Simulation summary

Task: estimate the GGA-PBEsol result for Rb2TiF6 (Fm-3m).
Answer: calculated smallest direct gap 5.103 eV

Task: estimate the MS-PBEl result for CaMn2NSi2 (I4/mmm, No. 139) (remark: not the ground state).
Answer: net magnetic moment 0.73 μB/atom

Task: estimate the r2SCAN+D3(BJ) result for tungstenite (tungsten disulfide) (P63/mmc, No. 194) (at 4.5 gigapascals).
Answer: calculated smallest direct gap 1.981 eV
In experiments on WS2 (P63/mmc) at ambient pressure, the smallest direct gap is 1.98 eV (300 K, A exciton transition energy, exciton binding not added).

Q: What does HSE give for AsAu2Cs3KP (Pm, No. 6)?
A: The calculated smallest direct gap is 1.495 eV.

Task: estimate the r²SCAN result for ReIr5 (Cmmm) (+1.5% biaxial strain in the (001) plane).
Answer: lowest optical phonon at the zone centre (negative if imaginary) 86.81 cm⁻¹

Q: What does N12 give for Lu2InSn3O6 (C2/m) (-3% biaxial strain in the (010) plane)?
A: The volume is 15.7 Å³/atom.

Task: estimate the r²SCAN result for γ-magnesium hydride (Pbcn, No. 60) (starting space group Pbcn).
Answer: bulk modulus 52 GPa
In experiments on it, the bulk modulus is 44 GPa (295 K).

Q: What does EAM (force field) give for Ta4NiCo (I422) (+0.5% uniaxial strain along [001]) (remark: without LO-TO splitting)?
A: The highest zone-center phonon frequency is 299 cm-1.

Task: estimate the PBEsol+D3 result for InAl3Sb4 (Pmm2) (+1.6% uniaxial strain along [100]).
Answer: volume 30.5 Å³/atom

Q: What does r²SCAN give for Cd2SSe2Zn (Imm2, No. 44)?
A: The calculated smallest direct gap is 1.259 eV.

Q: What does optB86b-vdW give for Cu5In (P-6m2, No. 187)?
A: The formation energy is 0.21 eV/atom.

Task: estimate the BEEF-vdW result for CN3RuW3 (P-6m2, No. 187).
Answer: formation energy 0.11 eV/atom

Q: What does r2SCAN+SOC give for ScHf4Cu (P4/mmm)?
A: The calculated band gap is 0.00 eV.

Task: estimate the r2SCANh result for As3Ge2PZn2 (C2, No. 5).
Answer: calculated band gap 1.46 eV

Task: estimate the GGA-PBEsol result for CoNiPt4 (P4/mmm, No. 123).
Answer: calculated band gap 0.00 eV

Task: estimate the PET-MAD-S 1.6 (machine-learned potential) result for CuRuTa (I4mm, No. 107).
Answer: bulk modulus 198 GPa